DFT results

At the MACE-MPA-0 (machine-learned potential) level, B1 indium(III) nitride shows an atomic volume of 12.9 Å3/atom. In experiments on InN (P63mc), the volume is 15.39 Å³/atom (diffraction). At the OFR2 level, Ga4HfTi2 (space group Immm) (under an applied pressure of 16 GPa) shows a calculated energy gap of 0.00 eV. At the r2SCAN+D3(BJ) level, Te (tellurium) (space group R-3) (under an applied pressure of 1.5 GPa) shows a conduction-band effective mass of 0.10 m_0. In the lab, Te (P3121) at ambient pressure shows an electron mass of 0.08 m_e (density-of-states). At the vdW-DF3-opt2 level, As6Mo2NbTa (space group Cm) shows a near-Fermi-level density of states (DOS, window half-width ≈ 0.2 eV) of 0.445 states/eV per atom. At the PBEsol level, Al5Mo (space group P321) shows an E_form of -0.24 eV atom⁻¹. At the PBEsol level, Ni8W (space group I4/mmm) (uniaxial strain ε = +1.2% along [100]) shows an atomic volume of 10.9 Å3/atom. According to PBEsol, AgCrPd2 (space group P4/mmm) (under an applied pressure of 8 GPa) has an atomic volume of 14.1 Å3/atom. At the RPA@r2SCAN level, CdSe (cadmium(II) selenide) (space group P6_3/mmc) (initial space group C2/m) shows an energy per atom referenced to the NiAs-type structure of -21.83 meV per atom. At the r2SCAN+D4 level, Mg2Cd3SeSTe3 (space group C2221) shows a hole conductivity effective mass (directional harmonic mean) of 0.396 m_0. At the vdW-DF2 level, Sr2Au2Bi (space group Immm) shows a calculated energy gap of 0.00 eV. At the rev-vdW-DF2 level, Mo2ReSSe5 (space group Cm) (under an applied pressure of 8 GPa) shows a near-Fermi-level density of states (DOS, window half-width ≈ 0.2 eV) of 0.381 states/eV per atom. According to r2SCAN+D3(BJ), In2Te3 (diindium tritelluride) (space group P3m1) has a near-Fermi-level density of states (DOS, window half-width ≈ 0.2 eV) of 0.307 states/eV per atom and an energy difference ΔE with respect to the F-43m phase of 209.4 meV per atom. At the r2SCAN level, LiLuCl4 (space group I41/a) (remark: doubtful) shows a hole conductivity effective mass (directional harmonic mean) of 2.052 m_0. At the GW (G₀W₀@PBEsol) level, In2SnF4 (space group I4/mmm) shows a calculated minimum direct band gap of 3.107 eV and a median photon energy of the optical transitions of 5.043 eV. At the PBEsol level, CdIr4Mg6Si4Zn (space group Cm) shows a calculated energy gap of 0.00 eV. At the MACE-MPA-0 (machine-learned potential) level, CoPb2V5 (space group P-4m2) shows a bulk modulus K of 125 GPa. At the PBEsol level, CoHfNbSi2 (space group I-4m2) (remark: without LO-TO splitting) shows a highest Γ-point phonon frequency of 521 cm^-1. At the r2SCAN level, Hg5Se3Te2 (space group Imm2) (at 4 GPa) shows a volume strain εV of -7.515 %. According to r2SCAN, GeIrPtSi (space group Pm) ((010) biaxial strain, ε = -0.75%) has a calculated energy gap of 0.00 eV. According to r2SCAN+D3(BJ), ordered SnS1.5Se0.5 (space group P-1) ((001) biaxial strain, ε = -3.6%) (remark: doubtful) has a conduction-band effective mass of 0.35 m_0. At the MS-PBEl level, InB6N4Sb3 (space group Imm2) (remark: doubtful: it includes the strain energy of another functional's geometry) shows an E_form of 0.67 eV atom⁻¹. According to r2SCAN+D3(BJ), HfTaTe6Zr (space group R3) has a near-Fermi-level density of states (DOS, window half-width ≈ 0.2 eV) of 0.485 states/eV per atom. According to LAK, AgCu (space group P4/mmm) (uniaxial strain ε = -2% along [100]) (remark: doubtful) has a mean Fermi speed of 12.43 10⁵ m/s. At the r2SCAN+SOC level, AgCdMgSc3 (space group I4/mmm) ((110) biaxial strain, ε = -2%) shows a near-Fermi-level density of states (DOS, window half-width ≈ 0.4 eV) of 0.866 states/eV per atom. At the LDA level, N3VZr2 (space group Immm) (uniaxial strain ε = +1% along [100]) shows a calculated energy gap of 0.00 eV. According to LDA, Cr5Fe (space group Cmmm) has a near-Fermi-level density of states (DOS, window half-width ≈ 0.2 eV) of 1.019 states/eV per atom, a spin polarization around the Fermi energy of 25.30 % and a maximum spin magnetic moment on a single atom of 1.873 μ_B. At the RS-DDH level, C14H12N2S4 (space group P-1) shows a calculated minimum direct band gap of 2.079 eV. At the r2SCAN level, Hf3N6Sc2Y (space group C2/m) (under biaxial strain of +3% in the (010) plane, other dimensions fixed) shows a near-Fermi-level density of states (DOS, window half-width ≈ 0.4 eV) of 0.252 states/eV per atom, an E(ε) − E(0) of 35.68 meV per atom and an average in-plane normal stress (+ tensile, − compressive) of 15.22 GPa. At the MACE-MPA-0 (machine-learned potential) level, RuNi12Ga3 (space group P4/mmm) (remark: without LO-TO splitting) shows a highest Γ-point phonon frequency of 248 cm^-1. At the r2SCAN+rVV10 level, Co3PdPt (space group R3m) (ferromagnetic (11-20) sheets with alternating magnetization) shows a net magnetic moment μ of 0.00 μB/atom. At the revM11 level, Pb2CaB6O12 (space group R-3) shows a calculated minimum direct band gap of 10.89 eV. At the r2SCAN level, Ag3Co2Ni (space group P3m1) shows a net magnetic moment μ of 0.75 μB/atom.